First-principles data

DFT (PBEsol) predicts that Ba₃TaTi₂O₉ [Cmmm] (-0.5% axial strain in the [001] direction) has an E_strain of 0.295 meV atom⁻¹ and a stress along the uniaxial loading direction (positive for tension) of -1.459 GPa.

PET-OMAD-S (machine-learned potential) gives A15 Mo₃Ga ((110) in-plane biaxial strain of +1.2%) an E_strain of 5.254 meV atom⁻¹ and a mean in-plane stress σ_∥ (positive = tensile) of 4.722 GPa.

rev-vdW-DF2 predicts that SnWS₂Se₂ [P3m1] has a density of states within about 0.4 eV of the Fermi energy of 0.253 states/eV per atom.

r2SCAN meta-GGA predicts that TaMo₇ [C2/m] (under an applied pressure of 8 GPa) has a longest Ta–X distance (X = first-shell neighbor) of 2.738 Å and a volume change of -2.797 %.

DFT (PBE) predicts that rutile-type iron difluoride (remark: not the ground state) has a maximum atom-resolved spin moment of 3.680 Bohr magnetons. When it is measured, the ordered moment is 4.05 μB (rutile, powder, for Fe, neutron diffraction).

PET-OMat-S (machine-learned potential) predicts that Ti2Ni2GeSi [P21/m] (-0.5% biaxial strain in the (010) plane) has a cell volume per atom of 14 Å³ per atom.

DFT-LDA predicts that body-centered cubic elemental rubidium has a cell volume per atom of 79 Å³ per atom. In experiments on it, the volume is 88.23 Å³/atom (77 K, diffraction).

r2SCAN meta-GGA predicts that YSc4GaN6 [Cm] (on the lattice of YSc4InN6) has a computed minimum direct band gap of 0.992 eV.

DFT (PBE) gives Cs₂PdC₂ [P3̄m1] (under an applied pressure of 2 GPa) (remark: without LO-TO splitting) an ω_max(Γ) of 1845 cm⁻¹. In experiments on Cs2PdC2 (P-3m1) at ambient pressure, the highest zone-centre phonon is 1841 cm⁻¹ (powder, Raman).

WC predicts that ZrCrN₂ [P3̄m1] (remark: not the ground state) has a density of states within about 0.2 eV of the Fermi energy of 0.342 states/eV per atom, a mean Fermi speed of 3.408 10⁵ m/s, a spin polarisation of the electronic states near the Fermi level of 46.58 % and a maximum atom-resolved spin moment of 2.260 Bohr magnetons.

DFT (PBE) predicts that ordered Ga₁.₅Al₀.₅AsBi [Cm] has a cell volume per atom of 28 Å³ per atom.

DFT-LDA gives CdCu [Amm2] (fixed AuCu cell) a computed VBM–CBM gap of 0.0 eV.

DFT (PBE) predicts that NiPt₃Pd₂Au₂ [Fmm2] ((010) in-plane biaxial strain of +2.25%) has a magnetization M of 0.2 μB/atom.

PET-OMat-S+D3(BJ) (machine-learned potential) gives ordered In₀.₅Ga₀.₅Se₀.₅Te₀.₅ [P6̄m2] a bulk elastic modulus of 28 GPa.

DFT (PBEsol) gives TaGaP [P6̄2m] (+0.5% axial strain in the [0001] direction) a density of states within about 0.2 eV of the Fermi energy of 0.466 states/eV per atom, an E_strain of 0.104 meV atom⁻¹ and a stress along the uniaxial loading direction (positive for tension) of 0.575 GPa.

DFT (PBE) predicts that CsHf2P2 [I4/mmm] has an E_form of -0.7 eV/atom.